DFT results

formula, space group, case, theory, remark, average volume per atom [Å^3/atom], lab value
CoCdO2, P4/mmm, -, PET-OMat-S (machine-learned potential), not the ground state, 12.0, -
hcp nickel, P63/mmc, -, DFT (PBEsol), -, 10.4, "Ni (Fm-3m): volume 10.94 Å³/atom (293 K, diffraction)"
Mo5NbN6, C2/m, uniaxial strain ∥ [001]: -1.5%, PET-OMat-S (machine-learned potential), -, 10.1, -
ZnKP, P63/mmc, (0001) in-plane biaxial strain of +1%, revPBE, -, 26.4, unstrained ZnKP (P63/mmc): volume 24.48 Å³/atom (diffraction)
TiMgSe3, P4mm, -, SevenNet-l3i5+D3(BJ) (machine-learned potential), -, 27.4, -
Ti5RuAlC3, R3m, +3% uniaxial strain along [0001], DFT (PBE), -, 13.0, -
ZrHfAs4, Pmn21, (100) in-plane biaxial strain of +1.5%, MACE-MPA-0 (machine-learned potential), -, 19.4, -
Hf4ZrN5, R-3m, -0.5% biaxial strain in the (0001) plane, PET-MAD-S 1.6 (machine-learned potential), -, 11.7, -
Cs3CoF5, P4/mbm, -, PBE+U, -, 24.1, -
Al2InSb3, P3m1, -, MACE-MPA-0 (machine-learned potential), -, 31.8, -
TiZrHf2N4, P2/m, (100) in-plane biaxial strain of +2%, MACE-MPA-0 (machine-learned potential), -, 11.6, -
Ta2NbC3, I4/mmm, -, PET-OMAD-S (machine-learned potential), -, 11.0, -
cubic VSrO3, -, (110) in-plane biaxial strain of -2.4%, DFT (PBEsol), -, 10.8, unstrained VSrO3 (Pm-3m): volume 11.32 Å³/atom (diffraction)
ZrTiIr4, F-43m, -, DFT (PBE), -, 16.5, -
Ge2ZrTiO6, I4mm, -, MACE-MPA-0 (machine-learned potential), -, 14.2, -
SnHg2Se4, I-4, (001) in-plane biaxial strain of -1%, MACE-MPA-0+D3(BJ) (machine-learned potential), -, 28.0, unstrained SnHg2Se4 (I-4): volume 27.55 Å³/atom (diffraction)
BaSrRuO4, I4mm, -4.5% biaxial strain in the (001) plane, SevenNet-0 (machine-learned potential), -, 14.3, -
Si5C3Ge2, R3m, at 5 GPa, CHGNet 0.3.0 (machine-learned potential), doubtful: it relaxed to a cell whose proportions differ from the given one's by over 8%, 13.0, -
CsCl-type ZnY, -, -, DFT (PBE), -, 22.9, volume 22.90 Å³/atom (diffraction)
Cd3Ga2SnO8, Cm, +1.2% biaxial strain in the (001) plane, DFT (LDA), -, 12.6, -
GeSi9, Cm, uniaxial strain ∥ [010]: +1%, Tersoff (force field), -, 20.4, -
LiPtSc2, Fm-3m, -, DFT (PBE), -, 18.0, -
PbMgCa2Ge2, P-4m2, -, DFT (PBE), -, 28.9, -
K2OsCl4Br2, Imm2, at 1 GPa, MACE-MPA-0 (machine-learned potential), -, 27.9, -